Computed values

Crystal & Space group & Case & Method & Remark & Result & observed \\
\hline
Hf3ZrRh2 & P4/mmm & - & r2SCAN & - & density of electronic states g(E) within roughly 0.4 eV on either side of the Fermi level 0.792 states/eV per atom & - \\
beta-PbO2 & P42/mnm & Cl substituting for O, 1 in 16 & HSE06 & - & calculated E_gap (HOMO-LUMO) 0.000 eV & - \\
cubic Mn₃Fe₈Si₅ & Pm3̄m & neutral Si vacancy defect (Vac_Si) (site 2 of 3), supercell of 32 atoms & r2SCAN & doubtful & mean radial shift ⟨Δr⟩ of the defect's first neighbours (negative if inward) -0.025 Å; largest displacement magnitude among host-lattice atoms 0.025 Å & - \\
monoclinic germanium oxide & P2₁/c & (001)-oriented surface, 7.0-Å-thick slab & HSE06 & - & calculated energy gap 4.12 eV & bulk GeO2 (rutile, P42/mnm): band gap 4.68 eV (10 K, optical absorption) \\
A15 V3Sn & Pm-3n & In substituting for V, 1 in 24 & r2SCAN & - & lattice constant a 4.963 Å; mean dopant–neighbour distance over the 14 closest atoms 2.968 Å; volume change per atom 1.736 % & - \\
RhCoZnSn & F-43m & (110) surface, 4.3 Å film & HSE06 & - & calculated energy gap 0.00 eV & - \\
tetragonal BaGaAl & P4/nmm & (100)-oriented surface, 6.7-Å-thick slab & rSCAN & - & calculated energy gap 0.00 eV & - \\
orthorhombic lanthanum titanium trioxide & - & Cl replacing O (Cl_O) (4-fold site), 1 out of 24 & PBEsol & - & density of electronic states g(E) within roughly 0.4 eV on either side of the Fermi level 0.496 states/eV per atom & - \\
tetragonal Pt₈Au & I4/mmm & neutral Pt vacancy defect (Vac_Pt) (next to 1 Au and 11 Pt), 27-site supercell, μ_Pt at the Pt-rich limit & MACE-MPA-0 (machine-learned potential) & - & formation enthalpy 0.91 eV & - \\
austenite (elemental iron) & - & - & PBEsol+DMFT & - & largest long-lived d-shell local moment in the paramagnetic state 1.650 μ_B; maximum instantaneous local moment of a d shell 2.355 μ_B & - \\
Pd2Au3CuSn6 & P-3m1 & (10-10) surface, 7.2 Å film & r2SCAN & - & surface energy γ 0.81 J m-2 & - \\
monoclinic In₄Al₂NP₅ & Pm & Ge replacing P (Ge_P) (site 4 of 5), 1 out of 10 & HSE06 & doubtful: it includes the strain energy of another functional's geometry & substitution energy 2.00 eV & - \\
TaRhNi2 & Amm2 & - & r2SCAN+rVV10 & - & density of electronic states g(E) within roughly 0.4 eV on either side of the Fermi level 0.450 states/eV per atom & - \\
monoclinic ordered GeS₀.₅Se₀.₂₅Te₀.₂₅ & P2₁/m & (010)-oriented surface, 9.8-Å-thick slab & PBEsol & - & VBM depth below vacuum 4.66 eV & - \\
tetragonal Pd₃ZnIn₂ & P4/mmm & (101)-oriented surface, 9.0-Å-thick slab & r2SCAN & - & electron work function 4.25 eV & - \\
triclinic Cs₂ZnP₂Se₆ & P1̄ & Ga replacing Zn (Ga_Zn), 1 out of 4 & HSE06 & doubtful: the cells may be in different spin or electronic states, so their differences needn't come from the stated change & calculated widest DOS gap near the Fermi level EF 1.784 eV; calculated E_gap (HOMO-LUMO) 0.000 eV & - \\
orthorhombic MgZrCo & Cmcm & (001)-oriented surface, 11.9-Å-thick slab & BEEF-vdW & - & density of electronic states g(E) within roughly 0.2 eV on either side of the Fermi level 0.877 states/eV per atom & - \\
tetragonal Cr₈Rh & I4/mmm & neutral Cr vacancy defect (Vac_Cr) (8-fold site), supercell of 27 atoms & PBEsol & - & density of electronic states g(E) within roughly 0.4 eV on either side of the Fermi level 1.026 states/eV per atom & - \\
tetragonal BaCuAlSi₂ & I4̄m2 & (100)-oriented surface, 4.3-Å-thick slab & vdW-DF3-opt1 & doubtful: it includes the strain energy of another functional's geometry & surface energy γ 0.96 J m-2 & - \\
trigonal NbSi₄C₅ & P3m1 & Ta replacing Nb (Ta_Nb), 1 out of 7 & PBEsol & - & density of electronic states g(E) within roughly 0.4 eV on either side of the Fermi level 0.235 states/eV per atom & - \\
Ba2GeBi5 & I4mm & neutral Bi vacancy (12-fold site), 32-atom cell, from the pure elements & AM05 & - & formation enthalpy 0.56 eV & - \\
orthorhombic caesium peroxide & Cmce & - & HSE06 & - & calculated energy gap 3.12 eV & - \\
trigonal Zr₁₀Si₇ & P3̄1m & Sn replacing Si (Sn_Si) (6-fold site), 1 out of 21 & HSE06 & - & substitution energy 2.11 eV & - \\
tetragonal MoCoGa & I4mm & (110)-oriented surface, 13.7-Å-thick slab & PET-OMat-S (machine-learned potential) & - & surface energy γ 1.91 J m-2 & - \\
tetragonal BaMgAg₂In & I4̄m2 & (100)-oriented surface, 4.5-Å-thick slab & LDA & doubtful: it includes the strain energy of another functional's geometry & surface energy γ 0.78 J m-2 & - \\
tetragonal In₈Al & I4/mmm & (100)-oriented surface, 5.1-Å-thick slab & r2SCAN & - & surface energy γ 0.45 J m-2 & - \\
rhombohedral Fe₃Co₂Ni₂ & R3m & - & PBEsol & - & V/N 10.7 Å^3/atom & - \\
Mg2BrI3 & Pm & neutral I vacancy (site 3 of 3), 24-atom cell & r2SCAN+D3(BJ) & - & net spin magnetization integrated over the cell 1 μ_B; maximum site-projected spin moment 0.090 μ_B & - \\
orthorhombic Ca₂CoNi₃As₄ & C222 & Fe replacing Ni (Fe_Ni) (4-fold site), 1 out of 9 & PBEsol & - & substitution energy 0.36 eV & - \\
trigonal MoVC₂ & P3̄m1 & - & PBEsol & - & formation energy -0.12 eV atom⁻¹ & - \\
Mg2Zn4Se2S3Te & Cm & - & r2SCAN & - & average electron effective mass 0.19 m₀ & - \\
In5GaAl3As9 & P1 & far pair & PET-OMAD-S (machine-learned potential) & - & defect–defect interaction energy (negative if attractive) -0.017 eV & - \\